Computed values

PET-OMat-S (machine-learned potential) predicts that Na2HgSe2 (I4/mmm) (-1.6% biaxial strain in the (001) plane) has a volume of 29.8 Å³/atom. PET-OMat-S (machine-learned potential) predicts that Y2Mn2IrRuGe4 (C222) has a volume of 17.6 Å³/atom. DFT-PBEsol gives orthorhombic ZrTiNb2N4 (#47) a volume of 10.5 Å³/atom. SevenNet-0 (machine-learned potential) gives trigonal CoCuIn3 (#156) a volume of 18.6 Å³/atom. DFT (r2SCAN) gives rhombohedral MoCl3 (#167) (remark: not the ground state) a volume of 22.7 Å³/atom. Experiment gives MoCl3 (C2/c) a volume of 22.32 Å³/atom (diffraction). PET-OMat-S (machine-learned potential) gives orthorhombic GaAl3P2As2 (#38) (at 6 GPa) a volume of 20.7 Å³/atom. optPBE-vdW gives trigonal ZrTi4VN6 (#156) a volume of 9.9 Å³/atom. DFT-PBEsol gives trigonal Cd6Be2Se5Te3 (#156) a volume of 27.3 Å³/atom. MACE-MPA-0 (machine-learned potential) predicts that orthorhombic La2OTeS (#46) has a volume of 25.4 Å³/atom. DFT (r2SCAN) gives tetragonal Ta3Nb5Mo4 (#139) a volume of 17.1 Å³/atom. HISS gives PdNi2Al (P4/mmm) (-1% uniaxial strain along [001]) a volume of 13.6 Å³/atom. PET-OMAD-S (machine-learned potential) gives WPd3 (I4/mmm) (-1% uniaxial strain along [110]) a volume of 14.5 Å³/atom. PET-MAD-S 1.6 (machine-learned potential) gives orthorhombic MgSc2Zn (#65) a volume of 20.8 Å³/atom. hybrid DFT (HSE06) gives tetragonal Ba3SrCu2O4Se2 (#107) a volume of 19.5 Å³/atom. DFT (r2SCAN) gives rhombohedral CsErS2 (#166) (-2.4% biaxial strain in the (0001) plane) a volume of 27.7 Å³/atom. r2SCAN+SOC predicts that Ti2Ta3VC4 (C2) has a volume of 12.3 Å³/atom. PET-OMAD-S+D3(BJ) (machine-learned potential) predicts that PdSe2Br2Cl4 (P-1) (at 2 GPa) has a volume of 22.9 Å³/atom. DFT-PBEsol gives Zr4NiPd (I422) a volume of 18.6 Å³/atom. DFT (r2SCAN) gives tetragonal BaSe3 (#113) (at 1.5 GPa) a volume of 27.8 Å³/atom. As measured, BaSe3 (P-421m) at ambient pressure has a volume of 28.15 Å³/atom (diffraction). PET-OMAD-S (machine-learned potential) gives trigonal Al3P2As (#156) (-0.75% uniaxial strain along [1-100]) a volume of 21.2 Å³/atom. hybrid DFT (HSE06) predicts that orthorhombic Sr3PdAs4 (#71) has a volume of 27.3 Å³/atom. DFT (LDA) predicts that cubic TiS2 (-0.75% biaxial strain in the (110) plane) has a volume of 17.7 Å³/atom. In experiments on unstrained TiS2 (C2/m), the volume is 39.12 Å³/atom (diffraction). optB88-vdW predicts that beta-GaS (+2% uniaxial strain along [11-20]) has a volume of 22.4 Å³/atom. In the lab, unstrained GaS (P63/mmc) shows a volume of 21.57 Å³/atom (diffraction). DFT-PBEsol predicts that orthorhombic AlB2N3 (#36) (at 4 GPa) has a volume of 7.1 Å³/atom. DFT-PBEsol predicts that rhombohedral Pb2ZrNbO6 (#160) has a volume of 13.8 Å³/atom. DFT-PBEsol predicts that trigonal La2YO3 (#164) (-2.4% biaxial strain in the (0001) plane) has a volume of 15.1 Å³/atom. DFT-PBEsol predicts that orthorhombic YNaSTe (#65) has a volume of 25.7 Å³/atom. PET-OMat-S (machine-learned potential) gives rhombohedral La2GaFeO6 (#148) (remark: not the ground state) a volume of 12.3 Å³/atom. r2SCAN-L gives Rb4AgH5 (R-3m) a volume of 21.5 Å³/atom. MS-PBEl gives hexagonal GeC (#187) a volume of 11.2 Å³/atom. PET-MAD-S 1.6 (machine-learned potential) predicts that monoclinic LiTe2S (#8) has a volume of 26.7 Å³/atom. DFT-PBEsol gives VWMoSi6 (Fmm2) a volume of 13.1 Å³/atom.